Compound; Space group; Method; Remark; Computed E_g [eV]; measured
Tl2ZnSnTe4; I-42m; HSE06; -; 0.78; -
LiCaN; #29; r2SCAN; -; 2.01; -
Ba3Ta2Si2N8; Pca21; r2SCAN; -; 3.04; -
CdBe₅Se₆; #157; HSE06; -; 3.87; -
RbMoSbO₆; #46; HSE06; -; 3.91; -
Rb₂InAlSn₄; #4; r2SCAN; -; 0.59; -
NaTiS2; P63/mmc; r2SCAN; -; 0.00; -
FrPaO₃; #221; HSE06; -; 4.50; -
LuB₁₂ (lutetium dodecaboride); #225; r2SCAN; -; 0.00; band gap 0 eV (a metal, no gap)
Ca₂LuO₂N; #139; DD-r2SCANH with spin-orbit coupling; -; 2.46; -
Ac₃O₄; #220; r2SCAN+rVV10; -; 0.00; -
Ta₃B₂C; #65; r2SCAN; -; 0.00; -
SiTe₂ (silicon ditelluride); #217; r2SCAN; -; 1.86; -
Ni₃ZnN; #194; r2SCAN; -; 0.00; Ni3ZnN (perovskite, Pm-3m): band gap 0 eV (a metal, no gap)
Li₂LaScMg₂Sb₄; #164; r2SCAN; -; 0.00; -
BaBiO₂I; #63; HSE06+D3; -; 3.95; -
SnPo; #194; HSE06; -; 0.00; -
Cs₄NbInP₄; #23; HSE06; -; 1.57; -
MgTiAs₂O₈; #35; DD-r2SCANH with spin-orbit coupling; -; 3.70; -
LiNiCrF₆; #102; r2SCAN+U; -; 3.81; -
KZnGa3P4; P3m1; G0W0 with spin-orbit coupling; -; 1.81; -
SrAl5Si; P4/mmm; r2SCAN; -; 0.00; -
AlSb (aluminium antimonide); #186; DD-RSH-CAM with spin-orbit coupling; -; 1.53; AlSb (zincblende, F-43m): band gap 1.6 eV (0 K)
Cs₂Nd₂(SeO₃)(TeO₃)I₄; #6; HSE06; 4f levels left out; 4.40; -
LiBe₃Al₄B₄; #215; r2SCAN; -; 0.00; -
TbGaF₄; #8; r2SCAN; 4f levels left out; 3.00; -
K5(O2)Br3; P4/mbm; r2SCAN+rVV10; -; 2.28; -
HgIn₂Te₄; #19; G0W0 with spin-orbit coupling; -; 1.08; HgIn2Te4 (phase not stated): band gap 0.86 eV (298 K)
NaTl2AgMo9Se11; P-1; HSE06; -; 1.50; -
β-PtO2; Pnnm; HSE06; -; 2.04; PtO2 (P-3m1): band gap 1.8 eV (nanostructure, quoted from Jin et al.)
K₄GeTe₄; #218; HSE06; -; 2.48; -
Sn₃S₄; #12; r2SCAN+rVV10; -; 0.46; -